Ta2O5 in Cmmm, No. 65 was studied in DFT-r2SCAN, where its mean atomic volume equals 13.9 A^3/atom. Experimentally, Ta2O5 (Pmmm) has a volume of 12.73 Å³/atom (diffraction).
Within PET-MAD-S 1.6 (machine-learned potential), InB2AsSb2 in I-4m2, No. 119 is found to have a polycrystalline shear modulus in the Voigt-Reuss-Hill approximation of 15.35 GPa, an isotropic Young's modulus in the Voigt–Reuss–Hill (VRH) scheme of 41.77 GPa, an elastic stiffness c11 of 122.3 GPa, an elastic stiffness c12 of 15.75 GPa, an elastic stiffness c13 of 27.31 GPa and an elastic stiffness c33 of 71.90 GPa.
Within DFT (LDA), BAs in P63/mmc, No. 194 is found to have a mean atomic volume of 17.6 A^3/atom. Experimentally, BAs (F-43m) has a volume of 13.63 Å³/atom (diffraction).
Within DFT-PBEsol, AlSc4N5 in I4/m (-0.75% uniaxial strain along [001]) is found to have an elastic strain energy of 0.737 meV per atom and a σ_uniaxial (tensile > 0) of -2.804 GPa.
Within DFT-PBEsol, high-temperature LaBO3 is found to have a CBM effective mass of 1.91 m_e.
NaMgBO3 in C2/c, No. 15 was studied in r2SCAN+rVV10, where its mean atomic volume equals 9.7 A^3/atom. Measurements on NaMgBO3 (C2/c) find a volume of 10.02 Å³/atom (295 K, diffraction).
GaInAlN3 in Imm2, No. 44 (in the unit cell of ScInAlN3) was studied in DFT-r2SCAN, where its average nearest-neighbor distance equals 2.108 angstrom and its Ga-site bond length averaged over the 6 nearest neighbours equals 2.208 angstrom.
PVS2Se2 in P3m1, No. 156 was studied in PBE+D3(BJ), where its formation energy per atom equals -0.32 eV/atom.
hexagonal K3Bi in P63/mmc, No. 194 was studied in DFT-r2SCAN, where its crystal density equals 2.995 g/cm^3, its average nearest-neighbor distance equals 3.603 angstrom, its cell length a equals 6.174 angstrom, its c-axis length equals 10.96 angstrom and its Bi-site bond length averaged over the 11 nearest neighbours equals 3.822 angstrom. When K3Bi (P63/mmc) is measured, the density is 2.98 g/cm³ (hexagonal, calculated density) and a = 6.191, c = 10.955 Å (LT, Na3As type).
Within DFT-PBEsol, NiZnO2 in P-4m2, No. 115 (remark: not the ground state) is found to have a mean atomic volume of 11.2 A^3/atom.
Within DFT-PBE, HfSe2 in P42/nmc (at 2 GPa) is found to have a cell length a of 4.579 angstrom, a c-axis length of 6.683 angstrom, a crystal density of 7.975 g/cm^3, an average nearest-neighbor distance of 2.661 angstrom, a shortest Hf–X distance (X in the first shell) of 2.661 angstrom and a first-shell Hf bond distance (max.) of 2.661 angstrom. In the lab, HfSe2 (P-3m1) at ambient pressure shows a density of 7.46 g/cm³.
Within GFN1-xTB (tight binding), Al4P3As in P-4m2, No. 115 (+0.75% (001) biaxial strain) is found to have an elastic strain energy of 0.722 meV per atom and an average in-plane stress (tensile positive) of 0.715 GPa.